Computed values

Task: estimate the r2SCAN+SOC result for In_Ti in rhombohedral TiMo₂Si₂C₅ in R3m, rhombohedral (1 in 4).
Answer: energy of substitution 3.16 eV

Q: What does HSE give for monoclinic CaZnTeO₅ in C2/c, monoclinic?
A: The shortest nearest-neighbor distance is 1.875 angstrom.

Q: What does GGA-PBEsol give for rhombohedral B₁₂SbP in R3m, rhombohedral?
A: The average electron effective mass is 0.34 mₑ.

Experiment gives SiO2 (P42/mnm) an optical gap of 8.75 eV (single crystal, 290 K, optical absorption threshold).
Q: What does r2SCAN+rVV10 give for stishovite (SiO2) in P42/mnm?
A: The theoretical widest band gap in the vicinity of the Fermi level is 6.556 eV and the theoretical ε(lowest unoccupied) − ε(highest occupied) is 6.556 eV.